Calculated properties

mTASK predicts that Al$_2$N$_3$Sc (space group #119) (under 10 GPa) has a theoretical min. direct gap of 3.787 eV.
Measurements on BN (hexagonal (layered), P63/mmc) find a smallest direct gap of 6.42 eV (film, 300 K, photocurrent excitation spectroscopy). r²SCAN gives wurtzite BN (shear strain of +1.12% between the [1-100] and [11-20] directions) a theoretical min. direct gap of 8.967 eV.
Experimentally, BeTe (F-43m) has a smallest direct gap of 4.1 eV (298 K). PBEsol+D3 predicts that wurtzite BeTe (space group #186) has a theoretical min. direct gap of 2.841 eV.
DSH predicts that ordered Mg$_{0.4}$Cd$_{0.6}$S$_{0.8}$Se$_{0.2}$ (space group #160) has a theoretical min. direct gap of 2.742 eV.
LAK predicts that ordered Zn$_{0.5}$Cd$_{0.5}$SnPAs (space group #5) (+2% [001] uniaxial strain) has a theoretical min. direct gap of 0.862 eV.
HSE06 predicts that Ag4TiS4 (space group I-42m) has a theoretical min. direct gap of 2.700 eV.
DD-r2SCANH predicts that GePtZr (space group #216) (-3% equibiaxial strain in (001)) has a theoretical min. direct gap of 2.302 eV.
HISS predicts that HgS$_4$Te$_2$Zn$_5$ (space group #146) has a theoretical min. direct gap of 1.979 eV.